## PtTeO4 (P42/m, No. 84)
Boltzmann equation in the hybrid HSE06 results
remark: relaxed again to a volume 8% larger than its try's
share of the lattice thermal conductivity that is tunnelling between modes at 300 K by the Boltzmann equation in HSE06: 3.63 %
ratio of the best direction's lattice thermal conductivity to the worst's at 300 K by the Boltzmann equation in HSE06: 1.30
lattice thermal conductivity in its worst direction at 300 K by the Boltzmann equation in HSE06: 5.22 W/(m K)
mean width of the phonons, as a share of their frequency, in HSE06 at 300 K: 1.9 %
mean lattice thermal conductivity in HSE06 at 300 K: 5.75 W/(m K)

## NiAs-type AlP
Boltzmann equation in the hybrid HSE06 results
share of the lattice thermal conductivity that is tunnelling between modes at 300 K by the Boltzmann equation in HSE06: 5.24 %
mean width of the phonons, as a share of their frequency, at 300 K by the Boltzmann equation in HSE06: 3.69 %

## MgGe(BO3)2 (R-3, No. 148)
Boltzmann equation in the hybrid HSE06 results
share of the lattice thermal conductivity that is tunnelling between modes at 300 K by the Boltzmann equation in HSE06: 1.80 %
ratio of the best direction's lattice thermal conductivity to the worst's at 300 K by the Boltzmann equation in HSE06: 1.73
lattice thermal conductivity in its worst direction at 300 K by the Boltzmann equation in HSE06: 11.83 W/(m K)
mean width of the phonons, as a share of their frequency, at 300 K by the Boltzmann equation in HSE06: 0.78 %
mean lattice thermal conductivity in HSE06 at 300 K: 17.58 W/(m K)

## ordered Ga0.75Al0.25N (Pm, No. 6)
Boltzmann equation in the hybrid HSE06 results
share of the lattice thermal conductivity that is tunnelling between modes at 300 K by the Boltzmann equation in HSE06: 0.05 %
ratio of the best direction's lattice thermal conductivity to the worst's at 300 K by the Boltzmann equation in HSE06: 1.30
lattice thermal conductivity in its worst direction at 300 K by the Boltzmann equation in HSE06: 128.69 W/(m K)
mean width of the phonons, as a share of their frequency, at 300 K by the Boltzmann equation in HSE06: 0.30 %
mean lattice thermal conductivity at 300 K by the Boltzmann equation in HSE06: 143.63 W/(m K)
mean lattice thermal conductivity in HSE06 at 300 K in grains of 50 nm: 23.5 W/(m K)

## LiSrSb (Pnma)
Boltzmann equation in the hybrid HSE06 results
share of the lattice thermal conductivity that is tunnelling between modes at 300 K by the Boltzmann equation in HSE06: 4.00 %
ratio of the best direction's lattice thermal conductivity to the worst's at 300 K by the Boltzmann equation in HSE06: 1.66
lattice thermal conductivity in its worst direction at 300 K by the Boltzmann equation in HSE06: 2.38 W/(m K)
mean width of the phonons, as a share of their frequency, at 300 K by the Boltzmann equation in HSE06: 2.00 %
mean lattice thermal conductivity in HSE06 at 300 K: 3.13 W/(m K)

## CaSc2O4 (Pnma, No. 62)
Boltzmann equation in the hybrid HSE06 results
share of the lattice thermal conductivity that is tunnelling between modes at 300 K by the Boltzmann equation in HSE06: 10.00 %
ratio of the best direction's lattice thermal conductivity to the worst's at 300 K by the Boltzmann equation in HSE06: 2.38
lattice thermal conductivity in its worst direction at 300 K by the Boltzmann equation in HSE06: 4.64 W/(m K)
mean width of the phonons, as a share of their frequency, at 300 K by the Boltzmann equation in HSE06: 1.90 %
mean lattice thermal conductivity at 300 K by the Boltzmann equation in HSE06: 6.77 W/(m K)
mean lattice thermal conductivity in HSE06 at 300 K in grains of 20 nm: 3.76 W/(m K)

## orthorhombic NdGaO3
Boltzmann equation in the hybrid HSE06 results
share of the lattice thermal conductivity that is tunnelling between modes at 300 K by the Boltzmann equation in HSE06: 8.72 %
ratio of the best direction's lattice thermal conductivity to the worst's at 300 K by the Boltzmann equation in HSE06: 1.32
lattice thermal conductivity in its worst direction at 300 K by the Boltzmann equation in HSE06: 5.21 W/(m K)
mean width of the phonons, as a share of their frequency, at 300 K by the Boltzmann equation in HSE06: 2.56 %
mean lattice thermal conductivity in HSE06 at 300 K: 6.29 W/(m K)
measured: thermal conductivity = 5.9 W/(m K) (295 K, dc heated bar)

## MgMnGe2O6 (C2/c, No. 15)
Boltzmann equation in the hybrid HSE06 results
share of the lattice thermal conductivity that is tunnelling between modes at 300 K by the Boltzmann equation in HSE06: 7.22 %
mean width of the phonons, as a share of their frequency, at 300 K by the Boltzmann equation in HSE06: 1.75 %

## CaCu2O2 (P41212, No. 92)
Boltzmann equation in the hybrid HSE06 results
share of the lattice thermal conductivity that is tunnelling between modes at 300 K by the Boltzmann equation in HSE06: 6.87 %
ratio of the best direction's lattice thermal conductivity to the worst's at 300 K by the Boltzmann equation in HSE06: 1.19
lattice thermal conductivity in HSE06 at 300 K in the worst direction: 4.19 W/(m K)
mean width of the phonons, as a share of their frequency, at 300 K by the Boltzmann equation in HSE06: 1.58 %
mean lattice thermal conductivity at 300 K by the Boltzmann equation in HSE06: 4.45 W/(m K)

## SiO2 (I-42d, No. 122)
Boltzmann equation in the hybrid HSE06 results
share of the lattice thermal conductivity that is tunnelling between modes at 300 K by the Boltzmann equation in HSE06: 7.33 %
ratio of the best direction's lattice thermal conductivity to the worst's at 300 K by the Boltzmann equation in HSE06: 1.04
lattice thermal conductivity in its worst direction at 300 K by the Boltzmann equation in HSE06: 8.37 W/(m K)
mean width of the phonons, as a share of their frequency, in HSE06 at 300 K: 3.5 %
mean lattice thermal conductivity at 300 K by the Boltzmann equation in HSE06: 8.60 W/(m K)
measured: SiO2 (amorphous, fused silica): thermal conductivity = 1.4 W/(m K) (bulk)

## LaZnPO (R-3m)
Boltzmann equation in the hybrid HSE06 results
share of the lattice thermal conductivity that is tunnelling between modes at 300 K by the Boltzmann equation in HSE06: 1.93 %
ratio of the best direction's lattice thermal conductivity to the worst's at 300 K by the Boltzmann equation in HSE06: 1.62
lattice thermal conductivity in its worst direction at 300 K by the Boltzmann equation in HSE06: 6.18 W/(m K)
mean width of the phonons, as a share of their frequency, at 300 K by the Boltzmann equation in HSE06: 2.32 %
mean lattice thermal conductivity in HSE06 at 300 K: 8.73 W/(m K)

## Au3HfTe4 (P-43m, No. 215)
Boltzmann equation in the hybrid HSE06 results
share of the lattice thermal conductivity that is tunnelling between modes at 300 K by the Boltzmann equation in HSE06: 3.24 %
mean width of the phonons, as a share of their frequency, at 300 K by the Boltzmann equation in HSE06: 4.48 %

## Cu2MgSnTe4 (I-42m, No. 121)
Boltzmann equation in the hybrid HSE06 results
share of the lattice thermal conductivity that is tunnelling between modes at 300 K by the Boltzmann equation in HSE06: 1.13 %
ratio of the best direction's lattice thermal conductivity to the worst's at 300 K by the Boltzmann equation in HSE06: 1.15
lattice thermal conductivity in its worst direction at 300 K by the Boltzmann equation in HSE06: 5.02 W/(m K)
mean width of the phonons, as a share of their frequency, at 300 K by the Boltzmann equation in HSE06: 1.54 %
mean lattice thermal conductivity in HSE06 at 300 K: 5.5 W/(m K)

## SrV4O10 (P-1, No. 2)
Boltzmann equation in the hybrid HSE06 results
share of the lattice thermal conductivity that is tunnelling between modes at 300 K by the Boltzmann equation in HSE06: 19.80 %
mean width of the phonons, as a share of their frequency, at 300 K by the Boltzmann equation in HSE06: 2.29 %

## CuZnGaSe3 (Cm, No. 8)
Boltzmann equation in the hybrid HSE06 results
share of the lattice thermal conductivity that is tunnelling between modes at 300 K by the Boltzmann equation in HSE06: 1.00 %
ratio of the best direction's lattice thermal conductivity to the worst's at 300 K by the Boltzmann equation in HSE06: 1.23
lattice thermal conductivity in its worst direction at 300 K by the Boltzmann equation in HSE06: 6.16 W/(m K)
mean width of the phonons, as a share of their frequency, at 300 K by the Boltzmann equation in HSE06: 1.90 %
mean lattice thermal conductivity at 300 K by the Boltzmann equation in HSE06: 6.90 W/(m K)
mean lattice thermal conductivity in HSE06 at 300 K in grains of 20 nm: 1.81 W/(m K)

## Mg2MnWO6 (R3, No. 146)
Boltzmann equation in the hybrid HSE06 results
share of the lattice thermal conductivity that is tunnelling between modes at 300 K by the Boltzmann equation in HSE06: 6.84 %
mean width of the phonons, as a share of their frequency, at 300 K by the Boltzmann equation in HSE06: 2.36 %

## Sc4Ti3O12 (P-1)
Boltzmann equation in the hybrid HSE06 results
share of the lattice thermal conductivity that is tunnelling between modes at 300 K by the Boltzmann equation in HSE06: 38.35 %
ratio of the lattice thermal conductivity in HSE06 at 300 K in the best direction to that in the worst: 1.34
lattice thermal conductivity in HSE06 at 300 K in the worst direction: 2.74 W/(m K)
mean width of the phonons, as a share of their frequency, in HSE06 at 300 K: 4.0 %
mean lattice thermal conductivity at 300 K by the Boltzmann equation in HSE06: 3.15 W/(m K)

## Ba3FeNb2O9 (P-3m1, No. 164)
Boltzmann equation in the hybrid HSE06 results
share of the lattice thermal conductivity that is tunnelling between modes at 300 K by the Boltzmann equation in HSE06: 12.79 %
mean width of the phonons, as a share of their frequency, in HSE06 at 300 K: 2.5 %

## alpha-B6O
Boltzmann equation in the hybrid HSE06 results
share of the lattice thermal conductivity that is tunnelling between modes at 300 K by the Boltzmann equation in HSE06: 0.21 %
ratio of the best direction's lattice thermal conductivity to the worst's at 300 K by the Boltzmann equation in HSE06: 1.36
lattice thermal conductivity in its worst direction at 300 K by the Boltzmann equation in HSE06: 217.86 W/(m K)
mean width of the phonons, as a share of their frequency, at 300 K by the Boltzmann equation in HSE06: 0.11 %
mean lattice thermal conductivity at 300 K by the Boltzmann equation in HSE06: 270.13 W/(m K)
mean lattice thermal conductivity in HSE06 at 300 K in grains of 20 nm: 19.41 W/(m K)

## AgIn5Se8 (P-42m, No. 111)
Boltzmann equation in the hybrid HSE06 results
share of the lattice thermal conductivity that is tunnelling between modes at 300 K by the Boltzmann equation in HSE06: 4.01 %
ratio of the best direction's lattice thermal conductivity to the worst's at 300 K by the Boltzmann equation in HSE06: 2.17
lattice thermal conductivity in HSE06 at 300 K in the worst direction: 1.42 W/(m K)
mean width of the phonons, as a share of their frequency, at 300 K by the Boltzmann equation in HSE06: 1.95 %
mean lattice thermal conductivity at 300 K by the Boltzmann equation in HSE06: 2.53 W/(m K)

## YBO3 (Cmcm, No. 63)
Boltzmann equation in the hybrid HSE06 results
share of the lattice thermal conductivity that is tunnelling between modes at 300 K by the Boltzmann equation in HSE06: 5.80 %
ratio of the best direction's lattice thermal conductivity to the worst's at 300 K by the Boltzmann equation in HSE06: 1.56
lattice thermal conductivity in its worst direction at 300 K by the Boltzmann equation in HSE06: 5.91 W/(m K)
mean width of the phonons, as a share of their frequency, in HSE06 at 300 K: 1.7 %
mean lattice thermal conductivity in HSE06 at 300 K: 7.25 W/(m K)

## LaYO3 (Ibca)
Boltzmann equation in the hybrid HSE06 results
share of the lattice thermal conductivity that is tunnelling between modes at 300 K by the Boltzmann equation in HSE06: 10.36 %
ratio of the best direction's lattice thermal conductivity to the worst's at 300 K by the Boltzmann equation in HSE06: 1.13
lattice thermal conductivity in its worst direction at 300 K by the Boltzmann equation in HSE06: 5.35 W/(m K)
mean width of the phonons, as a share of their frequency, at 300 K by the Boltzmann equation in HSE06: 2.30 %
mean lattice thermal conductivity in HSE06 at 300 K: 5.62 W/(m K)

## Cu2NiSiO5 (C2/m, No. 12)
Boltzmann equation in the hybrid HSE06 results
share of the lattice thermal conductivity that is tunnelling between modes at 300 K by the Boltzmann equation in HSE06: 8.67 %
mean width of the phonons, as a share of their frequency, at 300 K by the Boltzmann equation in HSE06: 2.92 %

## Mg2GaSbN4 (Pmn21, No. 31)
Boltzmann equation in the hybrid HSE06 results
share of the lattice thermal conductivity that is tunnelling between modes at 300 K by the Boltzmann equation in HSE06: 0.32 %
ratio of the best direction's lattice thermal conductivity to the worst's at 300 K by the Boltzmann equation in HSE06: 1.53
lattice thermal conductivity in HSE06 at 300 K in the worst direction: 50.4 W/(m K)
mean width of the phonons, as a share of their frequency, at 300 K by the Boltzmann equation in HSE06: 0.43 %
mean lattice thermal conductivity at 300 K by the Boltzmann equation in HSE06: 63.41 W/(m K)

## Na4Sn5O12 (P-1, No. 2)
Boltzmann equation in the hybrid HSE06 results
share of the lattice thermal conductivity that is tunnelling between modes at 300 K by the Boltzmann equation in HSE06: 26.20 %
ratio of the lattice thermal conductivity in HSE06 at 300 K in the best direction to that in the worst: 1.52
lattice thermal conductivity in HSE06 at 300 K in the worst direction: 1.26 W/(m K)
mean width of the phonons, as a share of their frequency, in HSE06 at 300 K: 3.0 %
mean lattice thermal conductivity at 300 K by the Boltzmann equation in HSE06: 1.57 W/(m K)

## SrFeN2 (P-1, No. 2)
Boltzmann equation in the hybrid HSE06 results
share of the lattice thermal conductivity that is tunnelling between modes at 300 K by the Boltzmann equation in HSE06: 11.32 %
mean width of the phonons, as a share of their frequency, at 300 K by the Boltzmann equation in HSE06: 2.96 %

## zircon-type LuVO4
Boltzmann equation in the hybrid HSE06 results
share of the lattice thermal conductivity that is tunnelling between modes at 300 K by the Boltzmann equation in HSE06: 5.00 %
ratio of the best direction's lattice thermal conductivity to the worst's at 300 K by the Boltzmann equation in HSE06: 1.24
lattice thermal conductivity in HSE06 at 300 K in the worst direction: 5.97 W/(m K)
mean width of the phonons, as a share of their frequency, at 300 K by the Boltzmann equation in HSE06: 2.30 %
mean lattice thermal conductivity at 300 K by the Boltzmann equation in HSE06: 6.44 W/(m K)
measured: thermal conductivity = 9.77 W/(m K) (zircon type, along c)

## Sr3InP3 (Pnma, No. 62)
Boltzmann equation in the hybrid HSE06 results
share of the lattice thermal conductivity that is tunnelling between modes at 300 K by the Boltzmann equation in HSE06: 10.07 %
ratio of the best direction's lattice thermal conductivity to the worst's at 300 K by the Boltzmann equation in HSE06: 2.36
lattice thermal conductivity in its worst direction at 300 K by the Boltzmann equation in HSE06: 1.25 W/(m K)
mean width of the phonons, as a share of their frequency, at 300 K by the Boltzmann equation in HSE06: 1.90 %
mean lattice thermal conductivity in HSE06 at 300 K: 1.9 W/(m K)

## Sr3P4 (Fdd2, No. 43)
Boltzmann equation in the hybrid HSE06 results
share of the lattice thermal conductivity that is tunnelling between modes at 300 K by the Boltzmann equation in HSE06: 7.19 %
ratio of the best direction's lattice thermal conductivity to the worst's at 300 K by the Boltzmann equation in HSE06: 1.25
lattice thermal conductivity in its worst direction at 300 K by the Boltzmann equation in HSE06: 1.87 W/(m K)
mean width of the phonons, as a share of their frequency, at 300 K by the Boltzmann equation in HSE06: 2.03 %
mean lattice thermal conductivity in HSE06 at 300 K: 2.11 W/(m K)

## CuBTeSe (Cc, No. 9)
Boltzmann equation in the hybrid HSE06 results
share of the lattice thermal conductivity that is tunnelling between modes at 300 K by the Boltzmann equation in HSE06: 1.62 %
ratio of the best direction's lattice thermal conductivity to the worst's at 300 K by the Boltzmann equation in HSE06: 1.11
lattice thermal conductivity in its worst direction at 300 K by the Boltzmann equation in HSE06: 6.86 W/(m K)
mean width of the phonons, as a share of their frequency, at 300 K by the Boltzmann equation in HSE06: 1.34 %
mean lattice thermal conductivity in HSE06 at 300 K: 7.14 W/(m K)

## inverse spinel Zn2SnO4 (Imma, No. 74)
Boltzmann equation in the hybrid HSE06 results
share of the lattice thermal conductivity that is tunnelling between modes at 300 K by the Boltzmann equation in HSE06: 3.55 %
ratio of the lattice thermal conductivity in HSE06 at 300 K in the best direction to that in the worst: 1.33
lattice thermal conductivity in HSE06 at 300 K in the worst direction: 10.8 W/(m K)
mean width of the phonons, as a share of their frequency, in HSE06 at 300 K: 2.3 %
mean lattice thermal conductivity at 300 K by the Boltzmann equation in HSE06: 12.05 W/(m K)

## ordered In0.5Al0.5As (R3m, No. 160)
Boltzmann equation in the hybrid HSE06 results
share of the lattice thermal conductivity that is tunnelling between modes at 300 K by the Boltzmann equation in HSE06: 0.20 %
ratio of the best direction's lattice thermal conductivity to the worst's at 300 K by the Boltzmann equation in HSE06: 1.32
lattice thermal conductivity in its worst direction at 300 K by the Boltzmann equation in HSE06: 21.70 W/(m K)
mean width of the phonons, as a share of their frequency, at 300 K by the Boltzmann equation in HSE06: 0.48 %
mean lattice thermal conductivity at 300 K by the Boltzmann equation in HSE06: 26.37 W/(m K)
mean lattice thermal conductivity in HSE06 at 300 K in grains of 20 nm: 4.82 W/(m K)